DFT results

## ZrSnS₃ (Pnma, orthorhombic)
PBE+D3 results
unit-cell edge length a: 9.146 Å
b: 3.709 Å
c-axis length: 13.594 Å
expt.: a = 9.188, b = 3.717, c = 13.839 Å (diffraction, on the paper's own axes)

## marcasite-type OsSb₂
r2SCAN results
formation enthalpy: -0.06 eV/atom
expt.: formation enthalpy = -22.2 kJ/mol (powder, high-temperature direct synthesis calorimetry)

## wolframite-type MgWO₄
r2SCAN+rVV10, corrected for spin-orbit coupling results
theoretical band-gap energy: 3.78 eV
expt.: band gap = 4.06 eV (wolframite, direct, optical absorption)

## WOF₄ (P-1, triclinic)
B3LYP results
remark: it relaxed far from the starting structure
theoretical band-gap energy: 6.77 eV

## OsGe₂ (C2/m, monoclinic)
vdW-DF2 results
cell volume per atom: 17.9 A^3/atom

## Eu₃In₂P₄ (Pnnm, orthorhombic)
PBEsol results
Eu spin moment: 6.70 μB

## phase II CsNO₃
B3LYP results
theoretical band-gap energy: 5.70 eV

## brucite Mg(OH)2 (P-3m1)
LDA results
unit-cell edge length a: 3.099 Å
c-axis length: 4.442 Å
expt.: a = 3.147, c = 4.769 Å (brucite, 299 K, X-ray diffraction)

## RbFeMo₂O₈ (P-3m1, trigonal)
HSE06+D3 results
remark: D3 may have made this false
theoretical direct gap E_g^dir: 3.96 eV

## half-Heusler HfNiSn
PBE results
cell volume per atom: 19.1 A^3/atom
expt.: volume = 18.76 Å³/atom (diffraction)

## zincblende GaSb (F-43m, cubic)
rVV10 results
rigidity modulus μ of the isotropic aggregate: 27.1 GPa
effective isotropic Young modulus Y: 67.4 GPa
ν (polycrystalline): 0.242
elastic stiffness c11: 68.6 GPa
elastic stiffness c12: 31.0 GPa
elastic stiffness c13: 31.0 GPa
expt.: shear modulus = 34.2 GPa (isotropic average of measured elastic constants), Young's modulus = 85 GPa (polycrystal, 298 K), Poisson's ratio = 0.248 (isotropic average of measured elastic constants), C11 = 88.34 GPa (single crystal, 300 K), C12 = 40.4 GPa (single crystal, 298 K, adiabatic)

## rutile IrO₂
MS2 results
Ir spin moment: 0.00 μB

## monoclinic Bi₂O₃
PET-OMATPES (a learned potential that was trained on r2SCAN), at its own relaxed structure and not DFT's results
cell volume per atom: 16.4 A^3/atom
expt.: volume = 16.47 Å³/atom (diffraction)

## tetragonal BaMoO₄
PBEsol results
remark: without LO-TO splitting
highest phonon wavenumber at q = 0 (without LO–TO splitting): 892 1/cm
expt.: highest zone-centre phonon = 892 cm⁻¹ (spontaneous Raman)

## rocksalt DyAs
revPBE+D3 results
cell volume per atom: 23.4 A^3/atom
expt.: volume = 24.14 Å³/atom (diffraction)

## CrB-type ScSi (Cmcm, orthorhombic)
r2SCAN+D4 results
formation enthalpy: -0.89 eV/atom

## bismoclite (BiOCl), cell and ions relaxed in r2SCAN+rVV10
TASK results
theoretical direct gap E_g^dir: 4.28 eV
expt.: smallest direct gap = 3.5 eV (298 K, optical absorption)

## HgF2 (Fm-3m)
SCAN results
theoretical band-gap energy: 1.31 eV

## Rb₂CuCl₄ (Cmce, orthorhombic)
LDA results
compression modulus: 31 GPa

## scheelite-type BaWO4 (I41/a)
vdW-DF-cx results
cell volume per atom: 16.6 A^3/atom

## zircon-type BiVO₄
r2SCAN results
rigidity modulus μ of the isotropic aggregate: 37.9 GPa
effective isotropic Young modulus Y: 103 GPa
ν (polycrystalline): 0.362
elastic stiffness c11: 206 GPa
elastic stiffness c12: 46.4 GPa
elastic stiffness c13: 91.2 GPa

## Ti₂AlC MAX phase (P6₃/mmc, hexagonal)
OFR2 results
rigidity modulus μ of the isotropic aggregate: 122 GPa
effective isotropic Young modulus Y: 286 GPa
ν (polycrystalline): 0.176
elastic stiffness c11: 320 GPa
elastic stiffness c12: 65.6 GPa
elastic stiffness c13: 65.4 GPa
expt.: shear modulus = 118 GPa, Young's modulus = 278 GPa (polycrystal, resonant ultrasound spectroscopy), Poisson's ratio = 0.19

## PtSe₂ (P-3m1, trigonal)
rev-vdW-DF2 results
remark: without LO-TO splitting
highest phonon wavenumber at q = 0 (without LO–TO splitting): 213 1/cm

## carobbiite (KF), at the r²SCAN equilibrium geometry
PBE0 results
theoretical direct gap E_g^dir: 9.04 eV
expt.: band gap = 10.5 eV

## Mg₁₀Si₃O₁₄(OH)₄ (Pnn2, orthorhombic)
revPBE+D3 results
formation enthalpy: -2.51 eV/atom
expt.: Mg10Si3O14(OH)4 (superhydrous B, Pnnm): formation enthalpy = -9328 kJ/mol (298 K, drop-solution calorimetry)

## monoclinic NaNiO₂
HSE06 results
elastic stiffness c33: 222 GPa
elastic stiffness c44: 68.8 GPa
elastic stiffness c66: 95.1 GPa

## HoAu₂ (I4/mmm, tetragonal)
MS2 results
unit-cell edge length a: 3.660 Å
c-axis length: 8.892 Å
expt.: a = 3.675 Å (C11 type)

## Rb₂CuVS₄ (Fddd, orthorhombic)
rVV10 results
formation enthalpy: -1.09 eV/atom

## BaSi2O5 (Pnma)
r2SCANh results
unit-cell edge length a: 13.538 Å
b: 7.687 Å
c-axis length: 4.628 Å
expt.: a = 13.53, b = 7.69, c = 4.63 Å (diffraction, on the paper's own axes)

## hexagonal Laves phase ScFe₂ (P6₃/mmc, hexagonal)
vdW-DF3-opt2 results
net magnetization: 0.82 Bohr magnetons per atom
expt.: net moment = 0.773 μB/atom (at 4 K, from magnetisation isotherms, on a powder)

## empressite (AgTe)
vdW-DF2 results
remark: it relaxed far from the starting structure
cell volume per atom: 31.8 A^3/atom
expt.: volume = 25.74 Å³/atom (diffraction)

## Cr₂GeC MAX phase
r2SCANh results
remark: in its own antiferromagnetic order
net magnetization: 0.00 Bohr magnetons per atom